Computed values

In₃AuBa₂ [Cm]
functional: optB88-vdW
calculated VBM–CBM gap: 0.0 eV

arsenic trisulfide (As₂S₃) [Pnma]
functional: MN15
calculated VBM–CBM gap: 3.1 eV
measured: As2S3 (amorphous): optical gap = 2.27 eV

WZr₃Si₂ [Fmm2]
functional: WC
calculated VBM–CBM gap: 0.0 eV

Lu2Si2O7 [Fd-3m]
functional: hybrid DFT (HSE06)
calculated VBM–CBM gap: 7.0 eV
measured: Lu2Si2O7 (C2/m): optical gap = 7.15 eV (10 K, exciton peak in synchrotron VUV luminescence excitation)